First-principles data

When a neutral Zr monovacancy (VZr) (site 1 of 2) in ordered Hf0.25Zr0.75O2 (#115) (vs. pure elements, 48 atoms/cell) is calculated with DFT-PBE, the defect formation enthalpy ΔHf is 15.90 eV.
When a Si dopant on an As site (SiAs) in ordered GaAs0.25Sb0.75 (#160) (1 out of 4) is calculated with DFT-PBE (remark: doubtful), the density of states N(E) averaged over approximately EF ± 0.4 eV is 0.123 states/eV per atom.
We ran DFT (r2SCAN) on a (0001)-oriented Ti surface (#191) (9.3 Å thick film) and found that its work function φ is 3.36 eV. In experiments on Ti (hcp, P63/mmc), the work function is 4.45 eV ((0001) face).
We ran MACE-MPA-0 (machine-learned potential) on α-Ta2C (P-3m1) and found that its average volume per atom is 13.8 Å3/atom. As measured, it has a volume of 13.77 Å³/atom (293 K, diffraction).
We ran DFT-PBEsol on the (001) surface of rutile WO2 (P42/mnm) (4.1 Å film) (remark: doubtful: it includes the strain energy of another functional's geometry) and found that its surface formation energy is 2.01 J/m^2.
When a sheet of ZrTiP2Cl2 (Pm) (3 layers) is calculated with hybrid DFT (HSE06) (remark: doubtful: the run may have ended in a false, metastable or unconverged electronic or spin state), the IP is 7.02 eV.
When a neutral Nb monovacancy (VNb) in C2NbTi (#166) (28 atoms/cell) is calculated with DFT (r2SCAN), the density of states N(E) averaged over approximately EF ± 0.4 eV is 0.242 states/eV per atom.
We ran MACE-MPA-0 (machine-learned potential) on a neutral C monovacancy (VC) in CNNb2 (#166) (vs. pure elements, 28 atoms/cell) and found that its defect formation enthalpy ΔHf is 0.66 eV.
We ran DFT-PBE on an As dopant on a Si site (AsSi) (6-fold site) in NiPdSi2 (#11) (1 out of 16) and found that its unit cell dimension a is 5.403 Å, its lattice constant b is 3.461 Å, its c-axis lattice parameter is 5.916 Å, its doped-site bond distance d_avg, averaged over the 6 nearest neighbours is 2.479 Å and its relative variation of the volume per atom is 1.032 %.
We ran DFT-PBE on a (010)-oriented ordered NbAs0.5P0.5 surface (#44) (3.4 Å thick film) and found that its IP is 4.84 eV.
When a 2D sheet of CrPS4 is calculated with DFT (r2SCAN), the IP is 6.15 eV.
We ran PBE+D3(BJ) on a neutral S monovacancy (VS) (site 2 of 4) in ordered W0.25Mo0.75S2 (#25) (24 atoms/cell) and found that its computed largest energy gap near the Fermi level is 0.219 eV and its computed energy separation between the highest filled and lowest empty states is 0.219 eV.
We ran TPSS on a (010)-oriented CaLiN surface (#62) (7.3 Å thick film) (remark: doubtful: it includes the strain energy of another functional's geometry) and found that its surface formation energy is 1.00 J/m^2.
When a neutral Si monovacancy (VSi) (10-fold site) in Si4TaTi (#22) (36 atoms/cell) is calculated with DFT-PBEsol, the density of states N(E) averaged over approximately EF ± 0.4 eV is 0.333 states/eV per atom.
We ran DFT (r2SCAN) on a neutral Pt monovacancy (VPt) in Pt2W (#71) (27 atoms/cell) and found that its density of states N(E) averaged over approximately EF ± 0.4 eV is 0.518 states/eV per atom.
When a sheet of Ga3SeS2 (C2/m) (3 layers) is calculated with r²SCAN+rVV10, the conduction band minimum below the vacuum level is 3.88 eV.
When CILa (#12) is calculated with PBE+D3(BJ), the density of states N(E) averaged over approximately EF ± 0.2 eV is 0.323 states/eV per atom.
We ran DFT-PBEsol on a (010)-oriented AlGaInP3 surface (#44) (4.0 Å thick film) and found that its conduction band minimum below the vacuum level is 3.91 eV.
When neutral Pt on the Pd site (PtPd) (6-fold site) in Pd3Pt2Si8Ti3 (#6) (32 atoms/cell) is calculated with DFT-PBEsol, the density of states N(E) averaged over approximately EF ± 0.4 eV is 0.462 states/eV per atom.
We ran DFT-PBEsol on CeO8Zr3 (#221) (remark: doubtful) and found that its average electron effective mass is 8.74 m_0.
We ran PET-OMAD-S (machine-learned potential) on Al2GaIn2N8Y3 (#8) and found that its formation energy from the elements is -0.88 eV/atom.
When a film with its surfaces parallel to the (100) planes of NTaZr (~8 Å thick, outermost Zr replaced by Al) is calculated with DFT-PBEsol, the density of states N(E) averaged over approximately EF ± 0.2 eV is 0.505 states/eV per atom.
When a sheet of 2H-TaS2 (P63/mmc) (4 layers) is calculated with PBE+D3(BJ), the energy of cleavage is 0.55 J/m^2.
We ran SevenNet-l3i5 (machine-learned potential) on ordered Sn0.25Ge0.25Si0.5O2 (#44) and found that its maximum zone-centre phonon frequency ω_max of the modelled cell is 870.1 1/cm.